Calculated properties

| crystal | symmetry | case | functional | computed largest spacing between adjacent energy levels near the Fermi level [eV] | computed HOMO-LUMO energy gap ΔE$_{HL}$ [eV] | lab value |
|---|---|---|---|---|---|---|
| SnSr$_{2}$O$_{4}$ | Cmce | titanium atom occupying a tin lattice site (Ti$_{Sn}$), 1 in 4 | HSE | 5.110 | 5.110 | undoped SnSr2O4 (Cmce): optical gap 4.6 eV (roughly, at an unstated temperature, by optical absorption) |
| Ga7AlAs8 | Cm | neutral As vacancy (site 8 of 8), 48-atom cell | HSE | 0.247 | 0.000 | - |